[LDA] zircon-type lutetium orthovanadate: volume = 12.2 Å³ per atom [lab value: volume = 12.80 Å³/atom (298 K, diffraction)]